NbSnPt2S8 (space group C2/m) by rev-vdW-DF2 (remark: doubtful: it includes the strain energy of another functional's geometry) => formation energy from the elements -0.63 eV per atom
tetragonal BaCa$_2$FInO$_4$ (space group I4/mcm) by PBEsol => formation energy from the elements -2.71 eV per atom
rhombohedral Ga$_5$N$_3$P$_2$ (space group R3m), +1.5% biaxial strain in the (0001) plane by r²SCAN => a-axis lattice constant 3.501 Å, lattice parameter c 42.45 Å, volumetric mass density 5.003 g/cm^3, average nearest-neighbour interatomic distance 2.053 Å, distance from gallium to the closest atom in its first coordination shell 1.947 Å, longest Ga bond length in the first coordination shell 2.317 Å
PbNbO3 (space group Pm-3m) by LDA (remark: doubtful: it includes the strain energy of another functional's geometry) => formation energy from the elements -2.31 eV per atom
SnS (space group P63mc), at 1.5 GPa by r²SCAN => calculated energy band gap 0.81 eV; vs experimental value: SnS (orthorhombic, Pnma) at ambient pressure: band gap 1.08 eV
LaCu4Sn2 (space group I4/mcm), on the lattice of SrCu4Sn2 by PET-OMat-S (machine-learned potential) => bulk modulus B 80 GPa
rhombohedral C$_2$KO$_6$Tl (space group R$\bar{3}$) by r²SCAN => a-axis lattice constant 5.041 Å, lattice parameter c 18.94 Å, volumetric mass density 4.345 g/cm^3, average nearest-neighbour interatomic distance 1.530 Å
monoclinic Ge$_2$Se$_3$Sn$_4$Te$_3$ (space group P2/m) by PET-MAD-S 1.6 (machine-learned potential) => Voigt–Reuss–Hill shear modulus 26.73 GPa, E$_{Hill}$ 67.02 GPa, Poisson's ratio ν$_H$ in the Hill approximation 0.254, speed of sound (longitudinal, polycrystalline) 3.639 km/s, speed of sound (shear waves, polycrystal) 2.090 km/s, Debye temperature (elastic) 227.5 K
RuSb4 (space group C2221) by r²SCAN => calculated energy band gap 0.34 eV
tetragonal CuNiO$_3$SeSr$_2$ (space group P4/nmm) by r²SCAN => volumetric mass density 5.769 g/cm^3, average nearest-neighbour interatomic distance 2.199 Å, a-axis lattice constant 3.844 Å, lattice parameter c 16.54 Å, average nearest-neighbor distance at the 5-coordinate Ni site 1.947 Å
tetragonal B$_3$In$_2$N$_5$ (space group I$\bar{4}$m2), at 8 GPa by TASK => CBM effective mass 0.26 mₑ
monoclinic SSb$_2$Te$_2$ (space group P2/m), -1% uniaxial strain along [010] by PET-MAD-S 1.6+D3(BJ) (machine-learned potential) => average volume per atom 29.9 Å³/atom
LiP3O8 (space group C2/m) by HSE06 (remark: doubtful: it relaxed to a cell whose proportions differ from the given one's by over 8%) => formation energy from the elements -2.20 eV per atom
orthorhombic Cu$_2$GeSSe$_2$ (space group Cmc2$_1$), +1.12% shear strain between [100] and [010] by HSE06 => calculated energy band gap 1.15 eV
monoclinic CsGaSe$_3$ (space group Cc), +3% shear strain between [100] and [010] by GLLB-SC => calculated minimum direct band gap 3.467 eV; vs experimental value: CsGaSe3 (P21/c): optical gap 2.17 eV (at an unstated temperature, by diffuse reflectance, on a powder)
monoclinic C$_4$CrHfZr$_2$ (space group C2/m) by r²SCAN => volumetric mass density 8.015 g/cm^3, average nearest-neighbour interatomic distance 2.245 Å, a-axis lattice constant 10.65 Å, unit-cell edge length b 3.267 Å, lattice parameter c 5.571 Å, conventional-cell β 99.71 deg